First-principles data

With DSH, we obtain for Ag2CdSiS4 [Pmn21] a calculated largest gap near EF of 2.694 eV and a calculated energy gap between occupied and unoccupied states of 2.694 eV. Measurements on Ag2CdSiS4 (Pmn21) find a band gap of 2.56 eV (powder, diffuse reflectance).

Calculations on P at the Mg position in lithium niobate-type MgTiO₃ (1-in-8 replacement) with DFT-r2SCAN yield a substitutional energy of 6.3 eV.

Calculations on BaSr₂Cu(11-20) [R-3m] (t_film = 6.5 Å) with DFT-PBEsol yield a calculated band gap of 0.0 eV.

Calculations on WCo [R-3m] with DFT (LDA) yield an average DOS within approximately ±0.2 eV of the Fermi level of 1.205 states/eV per atom, a mean Fermi speed of 3.903 10⁵ m/s, a spin polarization near EF of -0.48 % and a largest atomic spin magnetic moment of 0.203 μ_B.

Calculations on Cl substituting for O (next to 1 Ge) in Ba2MgGe2O7 [P-421m] (1 in 14) with DFT-PBEsol yield a substitutional energy of 3.1 eV.

Calculations on Mn₂Fe₃(100) [C2/m] (t_film = 17.2 Å) with DFT-PBEsol yield an average DOS within approximately ±0.2 eV of the Fermi level of 1.216 states/eV per atom and a spin polarization near EF of 42.51 %.

With HSE12+SOC, we obtain for MgYAuAg(110) [F-43m] (t_film = 9.7 Å) a calculated band gap of 0.0 eV.

With DFT-HSE06, we obtain for V₁₂CuGe₃ [Pmmm] an average DOS within approximately ±0.4 eV of the Fermi level of 0.873 states/eV per atom.